GGA-PBEsol gives MgGe2ZnO4 in #156 a mh* (harmonic average over directions) of 2.589 m₀.

GGA-PBEsol gives PbSnF4 in #20 (biaxial ε∥ = -2%, (010) plane) a theoretical smallest direct gap of 3.066 eV. As measured, unstrained PbSnF4 (fluorite, Fm-3m) has a band gap of 3.5 eV (quenched to room temperature).

GGA-PBEsol gives CaZrMn2Co2 in Imm2 (+2% biaxial strain in the (001) plane) a total magnetic moment per atom of 0.9 μB per atom.

DFT-LDA gives Mn2Sb2Te5 in P-3m1 (+4.5% shear strain between [1-100] and [0001]) a DOS near EF (about ±0.2 eV) of 0.170 states/eV per atom, a spin polarisation in the vicinity of the Fermi level of 19.80 % and a maximum local spin moment of 4.616 Bohr magnetons.

HSE06 hybrid DFT predicts that w-AlN has a theoretical smallest direct gap of 5.353 eV. As measured, it has a band gap of 6.0 eV (wurtzite, 300 K).

GLLB-SC predicts that a sheet of GeSnSe4 has a theoretical smallest direct gap of 0.841 eV.

HSE03 predicts that ordered NiS0.5Se0.5 in #99 has a theoretical band gap of 0.0 eV.

GGA-PBEsol predicts that 2H-BaMnO3 in #194 (under an applied pressure of 1.5 GPa) (remark: not the ground state) has a volume per atom of 13 Å3/atom. When BaMnO3 (P63/mmc) at ambient pressure is measured, the volume is 13.54 Å³/atom (diffraction).

PBE+D3(BJ) gives MoSTe in #160 (remark: without LO-TO splitting) a highest optical phonon frequency at Γ of 410 cm-1.

HSE06@PBE gives In5Cl9 in #167 (under an applied pressure of 6 GPa) a theoretical smallest direct gap of 2.996 eV.

LDA+SOC gives ScSbSe2Te2 in P-6m2 a theoretical band gap of 0.0 eV.

PET-OMat-S (machine-learned potential) gives Sc5YN6 in #12 an E_form of -1.9 eV atom⁻¹.

DFT-LDA gives Li2Ca in #227 an a-axis lattice constant of 8.499 Å, a theoretical density of 1.168 g/cm^3 and a mean nearest-neighbour distance of 3.178 Å. Experiment gives Li2Ca (Fd-3m) a = 8.856 Å (diffraction).

BLYP gives ThTiB4 in #65 (remark: doubtful: it includes the strain energy of another functional's geometry) an E_form of -0.6 eV atom⁻¹.

GGA-PBE predicts that CuAu-ordered In0.5Ga0.5P (biaxial ε∥ = +2%, (001) plane) has a volume per atom of 24 Å3/atom.

r2SCAN+rVV10 predicts that Y3BiO4Se2 in #38 (biaxial ε∥ = +1%, (010) plane) (remark: doubtful: the k-points may have missed a band edge, or a crossing of bands) has a mh* (harmonic average over directions) of 0.725 m₀.